DFT results

When Sc2C3N6 (space group R-3c, rhombohedral) is calculated with DFT-r2SCAN, the r2SCAN high-frequency relative permittivity is 4.32.
We ran DFT-r2SCAN on SrHg3Ti4O12 (space group R-3) and found that its r2SCAN high-frequency relative permittivity is 6.62.
We ran DFT-r2SCAN on Cd4CeSr4LiAs7 (space group R3m, rhombohedral) and found that its r2SCAN high-frequency relative permittivity is 11.45.
We ran DFT-r2SCAN on LiPbZrVO6 (space group R3) and found that its r2SCAN high-frequency relative permittivity is 6.08.
We ran DFT-r2SCAN on Al2Si7C7N2 (space group Pmn2_1, orthorhombic) and found that its r2SCAN high-frequency relative permittivity is 5.98.
We ran DFT-r2SCAN on PbGeF6 (space group R-3, rhombohedral) and found that its r2SCAN high-frequency relative permittivity is 2.74.
When Al4MgCaC4 (space group P-3m1, trigonal) is calculated with DFT-r2SCAN, the r2SCAN high-frequency relative permittivity is 7.71.
We ran DFT-r2SCAN on SbBO6Te (space group P31c, trigonal) and found that its r2SCAN high-frequency relative permittivity is 3.81.
When Mo4Y2O15 (space group P2_1/c, monoclinic) is calculated with DFT-r2SCAN, the r2SCAN high-frequency relative permittivity is 3.41.
We ran DFT-r2SCAN on CsNa2Be6B5O15 (space group C2, monoclinic) and found that its r2SCAN high-frequency relative permittivity is 2.41.
When K2AgInP2 (space group Ibam) is calculated with DFT-r2SCAN, the r2SCAN high-frequency relative permittivity is 7.61.
When SbTeI (space group C2/m, monoclinic) is calculated with DFT-r2SCAN, the r2SCAN high-frequency relative permittivity is 10.86.
When AlN (space group F-43m, cubic) is calculated with DFT-r2SCAN, the r2SCAN high-frequency relative permittivity is 4.25. As measured, AlN (F-43m) has an electronic permittivity of 4.2 (zinc blende).
We ran DFT-r2SCAN on GaYSe3 (space group R3m, rhombohedral) and found that its r2SCAN high-frequency relative permittivity is 7.31.
When ZnHgCuAgBr6 (space group C2, monoclinic) is calculated with DFT-r2SCAN, the r2SCAN high-frequency relative permittivity is 4.49.
We ran DFT-r2SCAN on Be2B2O5 (space group Cmc2_1, orthorhombic) and found that its r2SCAN high-frequency relative permittivity is 2.89.
We ran DFT-r2SCAN on InAl4N5 (space group I-4m2) and found that its r2SCAN high-frequency relative permittivity is 4.77. When Al0.8In0.2N (alloy, P63mc) is measured, the electronic permittivity is 4.8 (film, along c, 300 K, spectroscopic ellipsometry).
When BiVO4 (space group C2) is calculated with DFT-r2SCAN, the r2SCAN high-frequency relative permittivity is 4.53.
When InAlSb2 (space group I-42d) is calculated with DFT-r2SCAN, the r2SCAN high-frequency relative permittivity is 12.02.
When Cd2GeSiAs4 (space group I-4, tetragonal) is calculated with DFT-r2SCAN, the r2SCAN high-frequency relative permittivity is 12.63.
We ran DFT-r2SCAN on zinc-blende GaN (space group F-43m) and found that its r2SCAN high-frequency relative permittivity is 5.50. Experiment gives GaN (F-43m) an electronic permittivity of 5.35 (zinc blende, single crystal, 300 K).
We ran DFT-r2SCAN on Ra4Ba2Hf5TiO18 (space group Amm2) and found that its r2SCAN high-frequency relative permittivity is 4.46.
When Cs4TeI2 (space group I4/mmm, tetragonal) is calculated with DFT-r2SCAN, the r2SCAN high-frequency relative permittivity is 3.29.
When Bi2Sr2O5 (space group P2_1/m, monoclinic) is calculated with DFT-r2SCAN, the r2SCAN high-frequency relative permittivity is 4.13.